We ran DFT-HSE06 on germanium at the arsenic position (Ge_As) (site 3 of 3) in tetragonal La2Rh3NiAs4 (P-4m2, tetragonal) (dopant: Ge, 12.5%) (remark: doubtful: differences from other cells or methods may come from unequal k-meshes, smearings or other settings) and found that its density of electronic states g(E) within roughly 0.4 eV on either side of the Fermi level is 0.411 states/eV per atom. We ran DFT-PBEsol on L12 CrNi3 (Pm-3m, cubic) and found that its density of electronic states g(E) within roughly 0.4 eV on either side of the Fermi level is 1.226 states/eV per atom, its spin polarisation of the electronic states near the Fermi level is 66.00 % and its largest local magnetic moment (spin contribution) is 1.959 μ_B. We ran DFT-PBEsol on the (11-20) surface of CoNi5 (P-6m2) (4.9 Å film) and found that its magnetic moment is 0.88 μ_B/atom. When Sn substituting for Fe (next to 4 Fe and 4 Ge) in Fe3Ge (Fm-3m) (1 in 24) is calculated with DFT-r2SCAN, the substitution energy E_sub is 1.74 eV. When Br substituting for Cl in CsVCl6 (F-43m) (1 in 24) is calculated with DFT-HSE06, the calculated largest eigenvalue gap in the neighborhood of the Fermi level is 1.847 eV and the calculated occupied-unoccupied gap is 1.847 eV. We ran vdW-DF2 on tetragonal Fe3Co5 (P4mm, tetragonal) and found that its density of electronic states g(E) within roughly 0.4 eV on either side of the Fermi level is 1.079 states/eV per atom, its spin polarisation of the electronic states near the Fermi level is -62.86 % and its largest local magnetic moment (spin contribution) is 2.632 μ_B. We ran PET-OMAD-S (machine-learned potential) on magnesium at the silicon position (Mg_Si) in hexagonal BaSi2 (P6/mmm, hexagonal) (on 1 of 24 sublattice sites) and found that its substitution energy E_sub is -0.06 eV. We ran SCAN+rVV10 on a (101)-oriented surface of tetragonal Y8Al (I4/mmm, tetragonal) (8.7 Å thin film) (remark: doubtful: it includes the strain energy of another functional's geometry) and found that its E_surf is 1.20 J/m^2. When P substituting for Se (3-fold site) in SrMo6Se8 (R-3) (1 in 16) is calculated with DFT-PBEsol, the density of electronic states g(E) within roughly 0.4 eV on either side of the Fermi level is 0.444 states/eV per atom. We ran v2-sregTM on a (100)-oriented surface of tetragonal Zr2PtSi2 (P4/mbm, tetragonal) (6.3 Å thin film) and found that its E_vac − E_CBM is 3.72 eV. When a (11-20)-oriented surface of rhombohedral PbSnTe2 (R-3m, rhombohedral) (9.0 Å thin film) is calculated with DFT-r2SCAN, the mean nearest-neighbour distance is 3.005 angstrom, the z_max − z_min of the slab's atomic positions is 7.135 angstrom and the shortest nearest-neighbor distance is 2.959 angstrom. When copper at the nickel position (Cu_Ni) in orthorhombic NiF2 (Cmmm, orthorhombic) (on 1 of 8 sublattice sites) is calculated with DFT-r2SCAN, the a-axis lattice constant is 6.564 angstrom, the unit-cell edge length b is 6.517 angstrom, the c lattice constant is 3.087 angstrom, the average bond length at the dopant site (6 nearest neighbors) is 2.026 angstrom and the relative variation of the volume per atom is -0.031 %. We ran optB86b-vdW on silver at the cobalt position (Ag_Co) in L12 TaCo3 (Pm-3m, cubic) (on 1 of 24 sublattice sites) and found that its density of electronic states g(E) within roughly 0.4 eV on either side of the Fermi level is 1.037 states/eV per atom. We ran mBEEF on L10 NiFe (P4/mmm, tetragonal) and found that its density of electronic states g(E) within roughly 0.4 eV on either side of the Fermi level is 0.592 states/eV per atom, its spin polarisation of the electronic states near the Fermi level is -55.65 % and its largest local magnetic moment (spin contribution) is 2.833 μ_B. As measured, NiFe (alloy, Fm-3m) has an ordered moment of 2.6 μB (for Fe, neutron diffuse scattering). We ran DFT-HSE06 on RhPd4Zn5 (P4/mmm) and found that its calculated band-gap energy is 0.00 eV. We ran PBE0 on monoclinic CuAgSnS2Se (P21, monoclinic) (remark: doubtful: it includes the strain energy of another functional's geometry) and found that its E_mix (ref. Ag2SnS2Se and Cu2SnS2Se, both Cmc21) is 1.587 meV/atom. We ran SG4 on trigonal Ta2W3Mo4 (P-3m1, trigonal) and found that its calculated band-gap energy is 0.00 eV. When ZnGeO3 ilmenite is calculated with DFT-r2SCAN, the a-axis lattice constant is 4.975 angstrom and the c lattice constant is 13.87 angstrom. As measured, it has a = 4.957, c = 13.86 Å (ilmenite type, high-pressure phase). When phosphorus at the bismuth position (P_Bi) in trigonal NiBiTe (P3m1, trigonal) (on 1 of 9 sublattice sites) is calculated with r2SCAN+SOC (remark: doubtful: it includes the strain energy of another functional's geometry), the substitution energy E_sub is 0.15 eV. When chlorine at the oxygen position (Cl_O) (site 3 of 5) in monoclinic ZnMoO4 (C2/m, monoclinic) (on 1 of 16 sublattice sites) is calculated with DFT-PBEsol, the net spin magnetization integrated over the cell is 1 μ_B. We ran MS0 on cubic LaCu3O4 (Pm-3n, cubic) and found that its density of electronic states g(E) within roughly 0.4 eV on either side of the Fermi level is 0.396 states/eV per atom. When orthorhombic BrI (Cmcm, orthorhombic) is calculated with PET-MAD-S 1.6+D3(BJ) (machine-learned potential), the G_H is 5.81 GPa, the Young's modulus E in the Hill approximation is 14.73 GPa and the Poisson's ratio (Voigt–Reuss–Hill average) is 0.269. We ran DFT (LDA) on Zr substituting for Sc in Sc2CuAl (P4/mmm) (12.5% Zr) and found that its density of electronic states g(E) within roughly 0.4 eV on either side of the Fermi level is 0.760 states/eV per atom. We ran HISS on a (110)-oriented surface of cubic TaMoNiAl (F-43m, cubic) (8.7 Å thin film) and found that its density of electronic states g(E) within roughly 0.2 eV on either side of the Fermi level is 0.324 states/eV per atom.